DFT-HSE06 gives In₂O₇V₂ [Fd3̄m, #227] a maximum local moment m_max of 0.81 μB, a magnetization of 0.20 T and a min(E_non-FM) − EFM of 2 meV per magnetic atom.
DFT-r2SCAN predicts that As₂Mn₆NbRu [P4mm, #99] (remark: the magnetic order is undecided) has a maximum local moment m_max of 3.87 μB, a magnetization of 0.05 T, a magnitude of the spin polarisation P at the Fermi energy of 12 % and a min(E_non-FM) − EFM of -197 meV per magnetic atom.
DFT-r2SCAN gives HoNi6Pt24Pb [P4/mmm] (remark: 4f moments left out; the magnetic order is undecided) a maximum local moment m_max of 1.23 μB, a magnetization of 0.27 T and a magnitude of the spin polarisation P at the Fermi energy of 4 %.
DFT-r2SCAN predicts that La₅Si₄ [P6/mmm, #191] has a maximum local moment m_max of 0.12 μB, a magnetization of 0.04 T and a magnitude of the spin polarisation P at the Fermi energy of 8 %.
DFT-r2SCAN predicts that O₆Ru₃Sr [C2/m, #12] (remark: the magnetic order is undecided) has a maximum local moment m_max of 0.92 μB, a magnetization of 0.34 T, a magnitude of the spin polarisation P at the Fermi energy of 100 % and a min(E_non-FM) − EFM of 0.0 meV per magnetic atom.
DFT-r2SCAN gives Sc3HfB6 [Amm2] a maximum local moment m_max of 0.19 μB, a magnetization of 0.00 T, a magnitude of the spin polarisation P at the Fermi energy of 0.00 % and a min(E_non-FM) − EFM of -4 meV per magnetic atom.
DFT-r2SCAN predicts that Ac₂CuO₄ [Pbcm, #57] has a maximum local moment m_max of 0.50 μB, a magnetization of 0.00 T and a min(E_non-FM) − EFM of -84 meV per magnetic atom.
r2SCAN+U gives Ca₆CoFeO₂₄Se₈ [I4̄, #82] (remark: the magnetic order is undecided) a maximum local moment m_max of 3.35 μB, a magnetization of 0.13 T and a min(E_non-FM) − EFM of 0.0 meV per magnetic atom.
r2SCAN+rVV10 gives Cr₆CsGe₅Te₁₈ [P3̄m1, #164] (remark: the magnetic order is undecided) a maximum local moment m_max of 3.11 μB, a magnetization of 0.00 T, a magnitude of the spin polarisation P at the Fermi energy of 0.00 % and a min(E_non-FM) − EFM of -3 meV per magnetic atom.
DFT-r2SCAN predicts that LaNi3Al2 [P4/nmm] (remark: the magnetic order is undecided) has a maximum local moment m_max of 0.06 μB, a magnetization of 0.03 T, a magnitude of the spin polarisation P at the Fermi energy of 1 % and a min(E_non-FM) − EFM of 0.2 meV per magnetic atom.
DFT-r2SCAN gives Bi16AuZr15O56 [P1] (remark: the magnetic order is undecided) a maximum local moment m_max of 0.34 μB and a magnetization of 0.01 T.
r2SCAN+U predicts that Cr₃Li₄O₁₆ScSi₄ [P2, #3] has a maximum local moment m_max of 2.41 μB, a magnetization of 0.00 T and a min(E_non-FM) − EFM of -24 meV per magnetic atom.
r2SCAN+U gives AlO₃₂W₈Y₇ [P1, #1] (remark: the magnetic order is undecided) a maximum local moment m_max of 0.44 μB, a magnetization of 0.15 T and a min(E_non-FM) − EFM of 0.3 meV per magnetic atom.
DFT-r2SCAN predicts that Cd₄NiTi₄ [I4/mmm, #139] (remark: the magnetic order is undecided) has a maximum local moment m_max of 0.65 μB, a magnetization of 0.00 T, a magnitude of the spin polarisation P at the Fermi energy of 0.00 % and a min(E_non-FM) − EFM of -3 meV per magnetic atom.
DFT-r2SCAN predicts that Ba₂IrO₄ [I4/mmm, #139] (remark: the magnetic order is undecided) has a maximum local moment m_max of 0.41 μB, a magnetization of 0.10 T, a magnitude of the spin polarisation P at the Fermi energy of 35 % and a min(E_non-FM) − EFM of 0.0 meV per magnetic atom. In the lab, it shows an ordered moment of 0.34 μB (for Ir, muon spin rotation).
r2SCAN+U gives In₂Mn₆O₉ [P3̄1m, #162] a maximum local moment m_max of 4.17 μB, a magnetization of 0.00 T and a min(E_non-FM) − EFM of -48 meV per magnetic atom.
DFT-r2SCAN predicts that Co₄SiY [P6̄m2, #187] has a maximum local moment m_max of 1.84 μB, a magnetization of 0.78 T, a magnitude of the spin polarisation P at the Fermi energy of 34 % and a min(E_non-FM) − EFM of 59.3 meV per magnetic atom. Experimentally, Co4SiY (hexagonal CaCu5-type, P6/mmm) has an ordered moment of 0.56 μB (for Co, 5 K, powder neutron diffraction) and a saturation moment per atom of 0.4483 μB (powder, 5 K, SQUID magnetisation).
DFT-r2SCAN predicts that Al₈Ga₈GdLiMg₆O₃₂ [P1, #1] (remark: the magnetic order is undecided) has a maximum local moment m_max of 6.77 μB, a magnetization of 0.15 T and a min(E_non-FM) − EFM of 0.0 meV per magnetic atom.
r2SCAN+rVV10 gives O₈Si₇Sr₂₄W [Pm, #6] a maximum local moment m_max of 3.80 μB, a magnetization of 0.00 T and a min(E_non-FM) − EFM of -177 meV per magnetic atom.
DFT-r2SCAN gives Ta5V16S40 [Pm] a maximum local moment m_max of 1.75 μB, a magnetization of 0.00 T and a min(E_non-FM) − EFM of -9 meV per magnetic atom.
DFT-r2SCAN gives F₆PdTi [R3̄, #148] a maximum local moment m_max of 1.45 μB, a magnetization of 0.00 T and a min(E_non-FM) − EFM of -9 meV per magnetic atom.
DFT-r2SCAN gives CoPV [P6̄2m, #189] a maximum local moment m_max of 1.13 μB, a magnetization of 0.00 T, a magnitude of the spin polarisation P at the Fermi energy of 0.00 % and a min(E_non-FM) − EFM of -13 meV per magnetic atom.
r2SCAN+U+rVV10 gives MgO₂V [R3̄m, #166] a maximum local moment m_max of 2.17 μB, a magnetization of 0.00 T and a min(E_non-FM) − EFM of -268 meV per magnetic atom.
DFT-HSE06 gives Mn₃O₂₄PoSe₈ [P1̄, #2] (remark: the magnetic order is undecided) a maximum local moment m_max of 2.60 μB, a magnetization of 0.06 T and a min(E_non-FM) − EFM of 0.0 meV per magnetic atom.